Computed values

[DFT-r2SCAN] LaRu₂Al₂B [P4/mmm, No. 123]: volume per atom = 16.8 Å³/atom; vs expt.: volume 16.73 Å³/atom (295 K, diffraction)
[r2SCAN+rVV10] SnPo [P63/mmc]: volume per atom = 34.2 Å³/atom
[r2SCAN+rVV10] GaPO4 [I-4]: volume per atom = 14.3 Å³/atom; vs expt.: GaPO4 (P3121): volume 12.74 Å³/atom (293 K, diffraction)
[DFT-r2SCAN] FeRuP₈ [C2, No. 5]: volume per atom = 15.3 Å³/atom
[DFT-r2SCAN] Ir₂Pt [P3̄m1, No. 164]: volume per atom = 14.6 Å³/atom
[DFT-HSE06] HfTi₅O₁₂ [Cmmm, No. 65]: volume per atom = 10.7 Å³/atom
[DFT-r2SCAN] Rb₂ZnSnSe₄ [I4̄2m, No. 121]: volume per atom = 29.7 Å³/atom
[DFT-r2SCAN] Pd₄BH₂ [Cmmm, No. 65]: volume per atom = 10.8 Å³/atom
[DFT-r2SCAN] DyZrB4 [P6/mmm]: volume per atom = 11.1 Å³/atom
[DFT-HSE06] Ag₃AuSe₂ [I4₁32, No. 214]: volume per atom = 21.4 Å³/atom; vs expt.: volume 20.62 Å³/atom (diffraction)
[DFT-HSE06] Pt2SnO6 [C2/m]: volume per atom = 13.2 Å³/atom
[B3LYP] Li₂Ti₃Pd₂AuInAl₂ [P3m1, No. 156]: volume per atom = 16.4 Å³/atom
[r2SCAN+U] K₅Cu₃O₄ [P2₁, No. 4]: volume per atom = 20.4 Å³/atom
[DFT-r2SCAN] Li₅GaN₄ [I4̄m2, No. 119]: volume per atom = 9.7 Å³/atom
[DFT-r2SCAN] γ-lithium nitride: volume per atom = 7.7 Å³/atom; vs expt.: Li3N (P6/mmm): volume 11.36 Å³/atom (diffraction)
[DFT-r2SCAN] LaRu₂RhB₂ [Pmma, No. 51]: volume per atom = 13.6 Å³/atom
[DFT-r2SCAN] IrSi2 [Fm-3m]: volume per atom = 15.2 Å³/atom
[DFT-r2SCAN] Na₂Zn₉Al₈ [P6₃/mmc, No. 194]: volume per atom = 16.5 Å³/atom
[DFT-r2SCAN] ScZr₂N₃ [Immm, No. 71]: volume per atom = 11.8 Å³/atom
[DFT-r2SCAN] Ag₂Ge₂Sb₂Se₅S [Pc, No. 7]: volume per atom = 25.4 Å³/atom
[r2SCAN+rVV10] ordered InSb₀.₂₅P₀.₇₅ [P4̄m2, No. 115]: volume per atom = 27.6 Å³/atom
[DFT-r2SCAN] CuAu₃O₆ [P1, No. 1]: volume per atom = 12.4 Å³/atom
[DFT-r2SCAN] Sm₅TaMoO₁₂ [C2, No. 5]: volume per atom = 14.2 Å³/atom
[r2SCAN+U] Cu₂ZnTi₂Ta₂O₁₂ [P222, No. 16]: volume per atom = 10.9 Å³/atom
[DFT-PBEsol] Ti5In2C3 [R-3m]: volume per atom = 13.7 Å³/atom
[DFT-r2SCAN] Y₃AsN₄ [R3m, No. 160]: volume per atom = 14.3 Å³/atom
[DFT-r2SCAN] Be₂B₂O₅ [C2, No. 5]: volume per atom = 6.9 Å³/atom
[DFT-r2SCAN] SrErS₂ [R3̄m, No. 166]: volume per atom = 23.2 Å³/atom
[DFT-r2SCAN] Ba16Ga8TaNb7O48 [Fm-3m]: volume per atom = 13.1 Å³/atom
[vdW-DF3-opt2] 3R-NbS2 [R3m]: volume per atom = 19.1 Å³/atom
[DFT-r2SCAN] AgZn₂AlSe₄ [P4̄2m, No. 111]: volume per atom = 23.6 Å³/atom
[r2SCAN+rVV10] tetrafluorophosphorane (PHF₄) [Cmcm, No. 63]: volume per atom = 11.9 Å³/atom